DFT results

Calculations on GeNi2Si (space group Pmm2) with GGA-PBEsol yield an electron-phonon resistivity at 300 K of 10.1 uOhm cm.

Calculations on δ-AuSn (+1% (11-20) biaxial strain) with GGA-PBEsol yield an electron-phonon resistivity at 300 K of 11.0 uOhm cm. As measured, unstrained AuSn (P63/mmc) has a resistivity of 8 μΩ cm (298 K).

Calculations on δ-HfN (pressurized to 3 GPa) with r²SCAN yield an electron-phonon resistivity at 300 K of 15.0 uOhm cm. Experimentally, HfN (Fm-3m) at ambient pressure has a resistivity of 33 μΩ cm (295 K, handbook value).

Calculations on purple plague (Al2Au) (space group Fm-3m) with r²SCAN yield an electron-phonon resistivity at 300 K of 5.9 uOhm cm. Experiment gives Al2Au (Fm-3m) a resistivity of 8 μΩ cm (295 K, quoted from Jan et al.).

With GGA-PBEsol, we obtain for RuNi (space group P4/mmm) an electron-phonon resistivity at 300 K of 10.8 uOhm cm.

Calculations on AlTi (space group P4/nmm) (4:4 superlattice) with GGA-PBEsol yield an electron-phonon resistivity at 300 K of 30.5 uOhm cm. Experimentally, AlTi (P4/mmm) has a resistivity of 31 μΩ cm (295 K).

With GGA-PBEsol, we obtain for Ti2HfC3 (space group I4/mmm) an electron-phonon resistivity at 300 K of 20.1 uOhm cm.

With GGA-PBEsol, we obtain for TiCoAg2 (space group P4mm) an electron-phonon resistivity at 300 K of 39.2 uOhm cm.

Calculations on AgZr2 (space group I4/mmm) (+1.5% (001) biaxial strain) with GGA-PBEsol yield an electron-phonon resistivity at 300 K of 27.2 uOhm cm.

Calculations on B2 MgY (space group Pm-3m) (uniaxial strain ε = +1.6% along [110]) with GGA-PBEsol yield an electron-phonon resistivity at 300 K of 46.4 uOhm cm.

Calculations on TiTaSi2 (space group P4/mmm) with GGA-PBEsol yield an electron-phonon resistivity at 300 K of 45.6 uOhm cm.

With r²SCAN, we obtain for bcc Ba an electron-phonon resistivity at 300 K of 24.7 uOhm cm. When Ba (Im-3m) is measured, the resistivity is 36 μΩ cm (293 K).

Calculations on MoNbTa (space group I4mm) (cell parameters taken from TaWMo) with r²SCAN yield an electron-phonon resistivity at 300 K of 9.3 uOhm cm.

Calculations on C2TaTi (space group P4/nmm) (2:2 superlattice) with GGA-PBEsol yield an electron-phonon resistivity at 300 K of 16.1 uOhm cm.

With GGA-PBEsol, we obtain for AlSb (space group Pmmn) an electron-phonon resistivity at 300 K of 31.2 uOhm cm.

With GGA-PBEsol, we obtain for rock-salt TiN (space group Fm-3m) (+2.4% uniaxial strain along [111]) an electron-phonon resistivity at 300 K of 15.1 uOhm cm. When unstrained TiN (fcc, Fm-3m) is measured, the resistivity is 21.7 μΩ cm (293 K).